DFT results

| Crystal | Space group | System | measured | Method | Remark | Result |
|---|---|---|---|---|---|---|
| RbAgCrF6 | Imma | - | - | DFT (r2SCAN) | - | calculated E_g sampled on the k-grid (possibly larger than the full-zone gap, set to 0 when less than 0.1 eV) 0.00 eV |
| rock-salt PbTe | Fm-3m | under uniaxial strain of -2.4% in the [001] direction | unstrained PbTe (Fm-3m): volume 33.36 Å³/atom (120 K, diffraction) | DFT-PBE | - | mean atomic volume 34.9 Å³/atom |
| Sn | P4/nmm | - | Sn (I41/amd): volume 27.06 Å³/atom (298 K, diffraction) | DFT-PBEsol | - | mean atomic volume 27.5 Å³/atom |
| Sb2O3 | P4_2/mcm | - | - | DFT-PBE | doubtful | DOS within ~0.2 eV of E_F 0.092 states/eV per atom |
| LiScO2 | Pnma | - | - | SevenNet-0 (machine-learned potential) | - | arithmetic mean of the Voigt and Reuss shear moduli 40.31 GPa; modulus of elasticity (Hill average) 104.9 GPa; Poisson's ratio from the Hill-averaged bulk and shear moduli 0.301; longitudinal wave speed c_L in a polycrystal 6.989 km/s; polycrystalline shear wave velocity 3.731 km/s; Debye temperature from elastic wave velocities 541.6 K |
| defect chalcopyrite HgGa2S4 | I-4 | - | - | DFT-PBEsol | without LO-TO splitting | top zone-centre optical mode 359 cm⁻¹ |
| LiGaSe2 | P-4m2 | Pm ordering, 67% unlike pairs | LiGaSe2 (Pna21): density 4.24 g/cm³ (single crystal, calculated from X-ray cell) | DFT-PBEsol | - | crystal density 4.234 g/cc; average nearest-neighbor distance 2.451 angstrom |
| ordered Sn0.125Si0.875C | P3m1 | under uniaxial strain of -3% in the [0001] direction | - | DFT-PBEsol | - | average Poisson strain 0.377 % |
| NbW2Mo | Pmmm | shear strain of +3.38% between the [100] and [001] directions | - | RPBE | - | calculated band gap 0.00 eV |
| Ge5SiN8 | F-43m | +1.5% uniaxial strain along [111] | - | DFT-PBEsol | - | calculated smallest valence-to-conduction band gap at the same k-point 1.820 eV |
| Sr2CuO3 | Immm | +1.5% biaxial strain in the (001) plane | - | DFT-PBEsol | - | maximum distance from Sr to its first-shell neighbors 2.666 angstrom; strain perpendicular to the (001) plane -0.887 % |
| Sn2InTaO6 | P4/mmm | - | - | DFT-PBEsol | doubtful | harmonic mean of the directional hole effective masses 0.769 m_0 |
| K4PBr | R-3m | - | - | PET-OMAD-S (machine-learned potential) | - | mean atomic volume 39.5 Å³/atom |
| Ni2OSBr2 | Pmm2 | - | - | revTPSS | - | DOS within ~0.2 eV of E_F 0.403 states/eV per atom; spin polarisation near the Fermi level 19.28 %; largest atomic spin magnetic moment 0.597 μ_B |
| HgZnSeTe | P3m1 | - | - | Stillinger-Weber (force field) | - | mean atomic volume 27.7 Å³/atom |
| chalcopyrite CuGaSe2 | - | - | volume 21.76 Å³/atom (293 K, diffraction) | DFT-PBEsol | - | mean atomic volume 21.5 Å³/atom |
| Lu2C2O7 | C2/m | - | - | DFT-PBEsol | - | ΔE_f -2.20 eV per atom |
| SnGe2SeTe2 | P3m1 | +1.5% biaxial strain in the (0001) plane, other dimensions held | - | HSE06@PBE | - | calculated band gap 0.59 eV |
| Cd3S2Se | Cm | - | - | DFT-PBEsol | - | harmonic mean of the directional hole effective masses 0.273 m_0 |
| NaFeAs | P4/nmm | -1.2% biaxial strain in the (001) plane | - | optB88-vdW | - | mean atomic volume 17.2 Å³/atom |
| Mg | I4/mmm | - | Mg (P63/mmc): volume 23.24 Å³/atom (diffraction) | DFT (r2SCAN) | - | mean atomic volume 22.5 Å³/atom |
| InGaSSe | - | nanosheet, both in-plane lattice constants changed by -1% | - | DFT (LDA) | doubtful | VBM depth below vacuum 5.70 eV |
| Zn2AsI | P-6m2 | at p = 0.5 GPa | - | DFT-PBEsol | - | calculated band gap 0.00 eV |
| GaAs | - | - | volume 22.59 Å³/atom (diffraction) | bond-order (force field) | - | mean atomic volume 22.7 Å³/atom |